Calculated properties

Compound; Space group; Case; Theory; Remark; Result; experimental value
CsAu2F7; C2/c; -; r2SCAN; -; "electric field gradient V_zz at Au -24.8 ×10²¹ V/m²; quadrupole asymmetry parameter for gold 0.70"; -
K5PdAuO2; P4/mmm; -; r2SCAN+rVV10; -; "electric field gradient V_zz at Au -0.40 ×10²¹ V/m²; quadrupole asymmetry parameter for gold 0.00; magnitude of C_Q(Au) 5.30 MHz; highest nuclear quadrupole resonance frequency of gold 2.65 MHz"; -
Ba5Sr; P4/mmm; -; r2SCAN; -; net magnetization 0.05 μ_B/atom; -
perovskite GdScO₃(001) covered by orthorhombic BaTiO₃(010); -; -; r2SCAN+rVV10; -; interface dipole barrier 0.08 eV; -
Au₄AgPd₄; I4/mmm; 197Au Mössbauer resonance; r2SCAN; -; "Au quadrupole splitting -0.34 mm/s; electric field gradient V_zz at Au -3.07 ×10²¹ V/m²; quadrupole asymmetry parameter for gold 0.57"; -
Cs₂GeSe₄; C2/m; -; r2SCAN + spin-orbit coupling; -; intrinsic carrier density at 900 K 1.1e+15 per cm³; -
GaBaF₅; P2₁2₁2₁; Mg-on-Ga substitution, in the growth limit that most favours this defect; r2SCAN with HSE06 band edges; further charges may be stable; charge-state 0 formation energy (E_F at the VB maximum) 0.43 eV; -
Ga₅FeHf; P4/mmm; -; r2SCAN; -; "T_N 534 K; maximum magnon velocity 130 km s⁻¹; minimum spin-wave velocity 100 km s⁻¹"; -
GaAlP2; I-42d; interstitial Al; r2SCAN with HSE06 band edges; -; "(3+/+) charge transition level above the VBM 0.72 eV; (3+/+) charge transition level below the CBM 1.57 eV"; -
BaSb₂O₆; P3̄1m; La-on-Ba substitution, in the growth limit that most favours this defect; r2SCAN with HSE06 band edges; further charges may be stable; defect formation energy with E_F halfway between the VBM and CBM -0.61 eV; -
bytízite (Cu₃SbSe₃); -; r²SCAN-relaxed geometry; G0W0 and the Wannier-Mott model, for the lowest exciton, which may be dark or indirect; estimated for the indirect exciton, with the direct one at 1.40 eV, and with the binding by the Wannier–Mott model; calculated optical band gap 1.26 eV; optical gap 0.95 eV (roughly, from a Tauc plot for an indirect gap, at room temperature, by optical absorption, on a powder)
Nd3Au3Sb4; I-43d; 197Au Mössbauer spectrum; r2SCAN+rVV10; -; "Au quadrupole splitting -0.07 mm/s; electric field gradient V_zz at Au -0.62 ×10²¹ V/m²; quadrupole asymmetry parameter for gold 0.00"; -
VCo3In2; P4/mmm; -; r2SCAN; -; T_CW 10 K; -
6H-ZnS; -; -; r2SCAN; -; effective mass of the hole polaron 1.4 m_0; -
NaGe₂N₃; Cmc2₁; -; r2SCAN; -; ideal polarisation reversal field (upper limit) 59.1 MV/cm; -
AlN(0001)/Sc₅Pb₃ interface; -; -; r2SCAN; -; energy per unit interface area 1.23 J/m^2; -
Mg₂YLa₉; P4/mmm; -; r2SCAN; -; "electric field gradient V_zz at Y 0.60 ×10²¹ V/m²; quadrupole asymmetry parameter for yttrium 0.00; electric field gradient V_zz at Mg 0.20 ×10²¹ V/m²; magnitude of C_Q(Mg) 0.948 MHz; highest nuclear quadrupole resonance frequency of magnesium 0.284 MHz"; -
IrMgPb₂O₆; P2₁/c; -; r2SCAN; -; quadrupole asymmetry parameter for lead 0.05; -
NASICON-type RbSn₂P₃O₁₂; -; Al-on-Sn substitution, 6c site at fractional coordinates (0, 0, 0.15), growth optimized for forming this defect; r2SCAN with HSE06 band edges; further charges may be stable; defect formation energy with E_F halfway between the VBM and CBM 0.72 eV; -
Li6ZnO4; P42/nmc; -; r2SCAN; -; hole Fröhlich parameter α_h 5.68; -
CdIn4As4S; R3m; Gd on Cd's site, in the growth that favours it most; r2SCAN+rVV10 with HSE06 band edges; -; "charge-state +1 formation energy (E_F at the VB maximum) 0.88 eV; charge-state 0 formation energy (E_F at the VB maximum) 1.35 eV"; -
diamond-cubic Ge; Fd-3m; Ga on Ge's site next to In on Ge's site; HSE06; -; "M_tot (q = 0) 0 μ_B; M_tot (q = -1) 1 μ_B; M_tot (q = -2) 0 μ_B"; -
InMg₂SbN₄; Pmn2₁; Fe-on-Mg substitution, reservoirs: phases into which the host would decompose; r2SCAN with HSE06 band edges; further charges may be stable; "charge-state +4 formation energy (E_F at the VB maximum) -0.35 eV; charge-state +3 formation energy (E_F at the VB maximum) -0.84 eV; charge-state +2 formation energy (E_F at the VB maximum) -1.04 eV; charge-state +1 formation energy (E_F at the VB maximum) -0.91 eV"; -
Hg₂Ag₂BaO₄; P4/nbm; -; GW (G0W0 from r2SCAN); -; "calculated smallest direct band-gap energy E_g,dir 2.88 eV; calculated fundamental gap including spin–orbit effects 2.38 eV; calculated direct band gap with SOC 2.79 eV"; -
CaMnOS; Cmc21; -; r2SCAN + spin-orbit coupling; -; "local orbital moment on Mn for spin quantisation along the c axis 0.004 μ_B; orbital contribution to the Mn magnetic moment with spins oriented along [1 −0.05 0] 0.002 μ_B"; -
WMoTe3Se; P-6m2; -; r2SCAN + spin-orbit coupling; -; VB spin splitting 510 meV; -
CdMgEuP₂; P3m1; -; r2SCAN+U; -; T_CW 16 K; -
Hf5PtZn4; P4/mmm; -; r2SCAN; -; "electric field gradient V_zz at Pt -17.5 ×10²¹ V/m²; quadrupole asymmetry parameter for platinum 0.00"; -
α-SnS; -; -; HSE06 + spin-orbit coupling; -; intrinsic carrier density at 300 K 1.8e+13 per cm³; -
Pb₂V₂O₁₁Se₂; P1̄; r²SCAN-relaxed geometry; G0W0 from r2SCAN, plus r2SCAN's shift by spin-orbit coupling; -; calculated bandgap 4.02 eV; Pb2V2O11Se2 (triclinic): band gap 2.39 eV
In₀.₁₈₇₅Ga₀.₈₁₂₅N/Al₀.₇₅Ga₀.₂₅N heterojunction (substrate: GaN(0001)); -; -; HSE06 + spin-orbit coupling; this method failed a lab check: barrier for holes; valence band step from Al₀.₇₅Ga₀.₂₅N to In₀.₁₈₇₅Ga₀.₈₁₂₅N 0.600 eV; -
GaZn₂PN₄; I4̄; Ga interstitial; r2SCAN with HSE06 band edges; -; "(3+/2+) charge transition level above the VBM 2.30 eV; (3+/2+) charge transition level below the CBM 1.58 eV; (2+/+) charge transition level above the VBM 2.48 eV; (2+/+) charge transition level below the CBM 1.40 eV; (+/−) charge transition level above the VBM 3.27 eV; (+/−) charge transition level below the CBM 0.61 eV"; -